{"formula": "w-BN", "sg": "P63mc", "case": "C substituting for N, 1 in 18", "xc": "DFT-LDA", "calculated widest gap near the Fermi level [eV]": 4.438, "calculated gap between filled and empty levels [eV]": 0.000, "measured": "undoped BN (hexagonal (α-BN), P63/mmc): band gap 6.0 eV (approximate)"}
{"formula": "half-Heusler YNiBi", "sg": "F-43m", "case": "neutral Bi interstitial, 24-atom cell", "xc": "GGA-PBEsol", "calculated widest gap near the Fermi level [eV]": 0.323, "calculated gap between filled and empty levels [eV]": 0.000}
{"formula": "Ga₂CS", "sg": "P3m1", "case": "neutral V_{Ga} (3-fold site), 36-atom supercell, +2% in-plane biaxial strain, (0001)-oriented in the ordered crystal's frame", "xc": "HSE06+D3(BJ)", "remark": "doubtful", "calculated widest gap near the Fermi level [eV]": 1.262, "net spin moment of the cell [μB]": 1}
{"formula": "HfAsI", "sg": "P3m1", "case": "neutral V_{As}, 27-atom supercell, -1% in-plane biaxial strain, (0001)-oriented in the ordered crystal's frame", "xc": "HSE", "calculated widest gap near the Fermi level [eV]": 0.659, "calculated gap between filled and empty levels [eV]": 0.229, "largest spin moment on one atom [μB]": 0.081}
{"formula": "WMo3S8", "sg": "Pmm2", "case": "Br substituting for S (site 4 of 4), 1 in 16", "xc": "DFT-LDA", "calculated widest gap near the Fermi level [eV]": 0.441, "calculated gap between filled and empty levels [eV]": 0.000}
{"formula": "ScGa₂AlO₆", "sg": "R3", "case": "Sn_{Al}, 1 of 4 replaced", "xc": "r²SCAN", "calculated widest gap near the Fermi level [eV]": 3.865, "calculated gap between filled and empty levels [eV]": 0.000}
{"formula": "Ta₂O₅", "sg": "Cmmm", "xc": "HSE06@PBE", "calculated widest gap near the Fermi level [eV]": 3.942, "calculated gap between filled and empty levels [eV]": 3.942, "measured": "Ta2O5 (phase not stated): band gap 4.0 eV (n-type)"}
{"formula": "SnTiS₄", "sg": "P3̄m1", "case": "As_{S} (next to 3 Ti), 6.25% As doping", "xc": "HSEsol", "remark": "doubtful: a missing or small moment may come from starting with too little spin, or none", "calculated widest gap near the Fermi level [eV]": 0.388, "calculated gap between filled and empty levels [eV]": 0.000, "net spin moment of the cell [μB]": 0.000, "largest spin moment on one atom [μB]": 0.000}
{"formula": "spinel ZnIn2O4", "sg": "Fd-3m", "case": "neutral Zn-on-In antisite, 28-atom cell", "xc": "GGA-PBE", "calculated widest gap near the Fermi level [eV]": 1.337, "calculated gap between filled and empty levels [eV]": 0.000}
{"formula": "MgPb₂S₂Se", "sg": "C2/m", "case": "Al_{Mg}, 1 of 5 replaced", "xc": "GGA-PBE", "calculated widest gap near the Fermi level [eV]": 0.221, "calculated gap between filled and empty levels [eV]": 0.000}
{"formula": "ordered AlP₀.₄As₀.₆", "sg": "Imm2", "case": "neutral P_{As} (site 1 of 2), supercell of 30 atoms", "xc": "GGA-PBEsol", "calculated widest gap near the Fermi level [eV]": 1.281, "calculated gap between filled and empty levels [eV]": 1.281}
{"formula": "ordered W₀.₅Mo₀.₅Te₂", "sg": "P3̄m1", "xc": "DFT-LDA", "calculated widest gap near the Fermi level [eV]": 0.713, "calculated gap between filled and empty levels [eV]": 0.713}
{"formula": "SnGeSiN₄", "sg": "Cc", "case": "neutral V_{N} (site 1 of 4), supercell of 28 atoms", "xc": "GGA-PBEsol", "calculated widest gap near the Fermi level [eV]": 0.720, "calculated gap between filled and empty levels [eV]": 0.186}
{"formula": "TlI", "sg": "I4/mmm", "case": "+1% biaxial strain in the (001) plane", "xc": "GGA-PBE", "calculated widest gap near the Fermi level [eV]": 2.260, "calculated gap between filled and empty levels [eV]": 2.260, "measured": "unstrained TlI (Cmcm): band gap 2.79 eV"}
{"formula": "BaSrScTaO₆", "sg": "F4̄3m", "case": "Pb_{Sc}, 1 of 4 replaced", "xc": "PW91", "calculated widest gap near the Fermi level [eV]": 1.383, "calculated gap between filled and empty levels [eV]": 0.000}
{"formula": "marcasite-type RuSb₂", "sg": "Pnnm", "xc": "HSE", "calculated widest gap near the Fermi level [eV]": 0.501, "calculated gap between filled and empty levels [eV]": 0.501, "measured": "band gap 0.29 eV (marcasite, single crystal, electrical resistivity)"}
{"formula": "ordered InGa₀.₅Al₀.₅O₃", "sg": "R3", "case": "Sn_{Ga}, 1 of 4 replaced", "xc": "GGA-PBEsol", "calculated widest gap near the Fermi level [eV]": 1.722, "calculated gap between filled and empty levels [eV]": 0.000}
{"formula": "ordered Sn₀.₂₅Si₀.₇₅", "sg": "P3m1", "case": "neutral Si_{Sn}, supercell of 36 atoms", "xc": "HSE", "calculated widest gap near the Fermi level [eV]": 0.812, "calculated gap between filled and empty levels [eV]": 0.812}
{"formula": "SrSi₂", "sg": "P4₃32", "xc": "r2SCAN0", "remark": "doubtful: the step to a band edge, which was taken from another method's bands, may not hold here", "calculated widest gap near the Fermi level [eV]": 1.293, "calculated gap between filled and empty levels [eV]": 1.293, "measured": "band gap 0.04 eV (infrared optical conductivity)"}
{"formula": "InGaAl2O6", "sg": "R3", "xc": "PBE+D3", "calculated widest gap near the Fermi level [eV]": 2.984, "calculated gap between filled and empty levels [eV]": 2.984}
{"formula": "YTaO₄", "sg": "P2₁", "case": "neutral V_{Y}, supercell of 24 atoms", "xc": "HSE06@PBE", "calculated widest gap near the Fermi level [eV]": 3.165, "calculated gap between filled and empty levels [eV]": 1.572, "measured": "undoped YTaO4 (phase not stated): optical gap 5.0 eV (luminescence excitation spectrum)"}
{"formula": "Cd₆S₃SeTe₂", "sg": "P3m1", "xc": "PBE0", "calculated widest gap near the Fermi level [eV]": 1.503, "calculated gap between filled and empty levels [eV]": 1.503}
{"formula": "Mg₈Ge₈SN₁₅", "sg": "P1", "xc": "r²SCAN", "calculated widest gap near the Fermi level [eV]": 3.009, "calculated gap between filled and empty levels [eV]": 0.000}
{"formula": "hexagonal HgO", "case": "neutral Oᵢ, 24-atom simulation cell, -0.75% equibiaxial strain parallel to (0001)", "xc": "HSE06@PBE", "calculated widest gap near the Fermi level [eV]": 1.952, "calculated gap between filled and empty levels [eV]": 1.952, "measured": "undoped HgO (Pnma): band gap 2.21 eV (300 K)"}
{"formula": "Li₄SrSe₂I₂", "sg": "P4/mmm", "case": "Cl_{I} (4-fold site), 1 of 8 replaced", "xc": "RPBE+D3", "calculated widest gap near the Fermi level [eV]": 2.484, "calculated gap between filled and empty levels [eV]": 2.484}
{"formula": "sulvanite-type Cu3TaS4", "sg": "P-43m", "case": "As substituting for S, 25% As", "xc": "GGA-PBEsol", "calculated widest gap near the Fermi level [eV]": 1.532, "calculated gap between filled and empty levels [eV]": 0.000, "measured": "undoped Cu3TaS4 (P-43m): band gap 2.75 eV (powder, optical measurement)"}
{"formula": "Ta3NbN4O4", "sg": "Cm", "xc": "r2SCAN+rVV10", "calculated widest gap near the Fermi level [eV]": 2.376, "calculated gap between filled and empty levels [eV]": 2.376}
{"formula": "HfSnSi₂O₈", "sg": "Cmm2", "case": "neutral V_{O} (site 4 of 4), supercell of 24 atoms", "xc": "HSE06@PBE", "calculated widest gap near the Fermi level [eV]": 2.417, "calculated gap between filled and empty levels [eV]": 2.417}
{"formula": "cristobalite-like BPO₄", "xc": "HSE03", "calculated widest gap near the Fermi level [eV]": 8.822, "calculated gap between filled and empty levels [eV]": 8.822}
{"formula": "ordered WS₀.₅Se₁.₅", "sg": "P3m1", "xc": "HSE06@PBE", "calculated widest gap near the Fermi level [eV]": 1.373, "calculated gap between filled and empty levels [eV]": 1.373}
{"formula": "InAl2P3", "sg": "Imm2", "xc": "MS2", "calculated widest gap near the Fermi level [eV]": 1.860, "calculated gap between filled and empty levels [eV]": 1.860}
{"formula": "Ba2LaTaO6", "sg": "R-3", "case": "W substituting for Ta, 1 in 4", "xc": "r²SCAN", "calculated widest gap near the Fermi level [eV]": 3.548, "calculated gap between filled and empty levels [eV]": 0.000}